DFT results

With MACE-MPA-0 (machine-learned potential), we obtain for TlSbZr2O6 (space group Amm2) a volume per atom of 15.1 Å³/atom.
Calculations on ScZn2Te3F (space group No. 187) with optB88-vdW yield a volume per atom of 22.1 Å³/atom.
With vdW-DF, we obtain for SrCaTi2O6 (space group No. 121) (at 12 GPa) a volume per atom of 11.4 Å³/atom.
With r²SCAN+rVV10, we obtain for Fe7Ir (space group P-6m2) (at 4 GPa) a volume per atom of 10.3 Å³/atom.
In the lab, CrN (Fm-3m) shows a volume of 8.92 Å³/atom (diffraction). Calculations on rock-salt chromium mononitride (space group No. 225) with DFT-PBE (remark: not the ground state) yield a volume per atom of 8.9 Å³/atom.
With DFT-r2SCAN, we obtain for ZrTi2Mo2N5 (space group No. 12) (-3% biaxial strain in the (001) plane) a volume per atom of 10.0 Å³/atom.
With PET-OMat-S+D3(BJ) (machine-learned potential), we obtain for InB7N8 (space group No. 35) a volume per atom of 9.6 Å³/atom.
When unstrained Ca3PbO (Pm-3m) is measured, the volume is 22.77 Å³/atom (diffraction). Calculations on antiperovskite Ca3PbO (-1% uniaxial strain along [110]) with r²SCAN+rVV10 yield a volume per atom of 22.5 Å³/atom.
With SevenNet-0 (machine-learned potential), we obtain for Ge2ZrSiO6 (space group No. 25) a volume per atom of 12.6 Å³/atom.
With DFT-PBE, we obtain for Zr3Co3GeSi2 (space group No. 189) a volume per atom of 15.1 Å³/atom.
Calculations on BiSbSTe2 (space group No. 160) with PET-OMat-S (machine-learned potential) yield a volume per atom of 30.2 Å³/atom.
With GFN1-xTB (tight binding), we obtain for TaSi5C6 (space group No. 156) a volume per atom of 11.7 Å³/atom.
With PET-OMat-S (machine-learned potential), we obtain for HfMoCN (space group No. 160) a volume per atom of 11.2 Å³/atom.
Calculations on SrBaTi2O6 (space group No. 225) with SevenNet-0 (machine-learned potential) yield a volume per atom of 12.7 Å³/atom.
Calculations on B20 PtAl (space group No. 198) (at 3 GPa) with SevenNet-l3i5 (machine-learned potential) yield a volume per atom of 14.6 Å³/atom.
Calculations on HfZrNb2O8 (space group Amm2) with MACE-MPA-0 (machine-learned potential) yield a volume per atom of 11.2 Å³/atom.
With PBE+U, we obtain for Sr2CuFe2O5 (space group No. 71) a volume per atom of 13.3 Å³/atom.
With DFT-PBE, we obtain for ZrMoO5 (space group No. 6) (-0.5% biaxial strain in the (010) plane) a volume per atom of 13.9 Å³/atom.
With MACE-MPA-0+D3(BJ) (machine-learned potential), we obtain for Pb2ZnSTe2 (space group No. 156) a volume per atom of 34.1 Å³/atom.
Calculations on Sn3N4 (tin(IV) nitride) (space group No. 220) with PET-OMat-S (machine-learned potential) yield a volume per atom of 15.3 Å³/atom.
Measurements on unstrained Si3N4 (P31c) find a volume of 10.49 Å³/atom (diffraction). Calculations on α-Si3N4 (space group P31c) (+2% biaxial strain in the (0001) plane) with MACE-MPA-0 (machine-learned potential) yield a volume per atom of 11.0 Å³/atom.
Calculations on MoPb2 (space group No. 139) with DFT-PBEsol yield a volume per atom of 21.5 Å³/atom.
With DFT-PBEsol, we obtain for Ba2F2ClI (space group P4mm) (+0.5% uniaxial strain along [110]) a volume per atom of 26.2 Å³/atom.
Calculations on Nb5C2N3 (space group R-3m) with PET-OMat-S (machine-learned potential) yield a volume per atom of 11.3 Å³/atom.